Computed values

[DFT-r2SCAN] tetragonal potassium magnesium fluoride K₃Mg₂F₇ [I4/mmm, #139]: volume = 14 Å³ per atom
[DFT (LDA)] rhombohedral magnesium cadmium selenide Mg₄CdSe₅ [R3m, #160]: volume = 26 Å³ per atom
[MACE-MPA-0 (machine-learned potential)] monoclinic Y₄GeO₈ [C2/m, #12]: volume = 14 Å³ per atom
[GFN1-xTB (tight binding)] rhombohedral Ga₂In₂P₃As [R3m, #160]: volume = 24 Å³ per atom
[TM] rhombohedral magnesium zirconium nitride MgZrN₂ [R-3m, #166]: volume = 11 Å³ per atom
[DFT-PBEsol] PbFe2S4 [I4/m]: volume = 19 Å³ per atom
[PET-OMAD-S (machine-learned potential)] tetragonal scandium bismuth vanadium oxide ScBiV₂O₈ [I-4m2, #119]: volume = 13 Å³ per atom
[SevenNet-l3i5 (machine-learned potential)] orthorhombic tin germanide SnGe [Imm2, #44]: volume = 30 Å³ per atom
[DFT-r2SCAN] tetragonal Ca-Al-Ga compound CaAlGa₃ [I-4m2, #119]: volume = 20 Å³ per atom
[HISS] tetragonal lithium copper indium telluride LiCuIn₂Te₄ [I-4, #82]: volume = 31 Å³ per atom
[optPBE-vdW] monoclinic magnesium cadmium selenide Mg₂CdSe₃ [Cc, #9]: volume = 28 Å³ per atom
[DFT-PBEsol] monoclinic HgAg₂GeS₂Te₂ [C2, #5], -1.5% axial strain in the [010] direction: volume = 26 Å³ per atom
[DFT-r2SCAN] tetragonal Ta₂Si (ditantalum silicide) [I4/mcm, #140]: volume = 16 Å³ per atom
[DFT (LDA)] trigonal cadmium silver chloride CdAgCl₃ [P-31m, #162]: volume = 22 Å³ per atom
[DFT (LDA)] orthorhombic tantalum niobium vanadium oxide TaNbV₂O₁₀ [Amm2, #38]: volume = 15 Å³ per atom
[DFT-r2SCAN] rhombohedral Ga-Au-Bi compound GaAuBi₂ [R3m, #160]: volume = 32 Å³ per atom
[HSE12s] rhombohedral Hf-Ni-Ga compound Hf₂NiGa₃ [R-3m, #166]: volume = 16 Å³ per atom
[HISS] hexagonal Sc-Pt-Zn compound ScPt₂Zn₃ [P6/mmm, #191]: volume = 16 Å³ per atom
[DFT-PBEsol] In3AlSb2As2 [R3m], -2.4% biaxial strain in the (0001) plane: volume = 29 Å³ per atom
[PET-OMat-S (machine-learned potential)] orthorhombic B₄P₂AsSb [Amm2, #38], P = 2.5 GPa: volume = 14 Å³ per atom
[r²SCAN+D3(BJ)-ATM] orthorhombic V-Cu compound V₅Cu [Cmmm, #65]: volume = 13 Å³ per atom
[r²SCAN+rVV10] trigonal Ba₃P₂O₂Se₆ [P-3m1, #164]: volume = 27 Å³ per atom
[DFT-PBEsol] tetragonal Ti-Rh compound Ti₅Rh₃ [P4/mmm, #123]: volume = 15 Å³ per atom
[DFT (LDA)] rhombohedral zinc mercury telluride ZnHg₃Te₄ [R3m, #160]: volume = 32 Å³ per atom
[DFT-r2SCAN] trigonal Pb₂GeSn [P3m1, #156], (0001) in-plane biaxial strain of -2.4%: volume = 34 Å³ per atom
[sX-LDA] tetragonal Cs₂O₈IBr [I-4m2, #119]: volume = 19 Å³ per atom
[PET-MAD-S 1.6 (machine-learned potential)] Zr2Ag3 [P4/nmm], -2% biaxial strain in the (100) plane: volume = 19 Å³ per atom
[DFT-PBEsol] rhombohedral beryllium mercury zinc sulfide BeHgZn₂S₄ [R3m, #160], +1.5% axial strain in the [1-100] direction: volume = 19 Å³ per atom
[TM] cubic Zr-Co-Zn compound ZrCo₂Zn [Fm-3m, #225]: volume = 13 Å³ per atom
[r²SCAN+D3(BJ)-ATM] WAl3 [Pmm2]: volume = 15 Å³ per atom
[DFT-r2SCAN] brannerite-type MnV2O6 [C2/m]: volume = 11 Å³ per atom [measured: volume = 11.39 Å³/atom (diffraction)]
[DFT-PBEsol] tetragonal Al₂PAs [P-4m2, #115]: volume = 22 Å³ per atom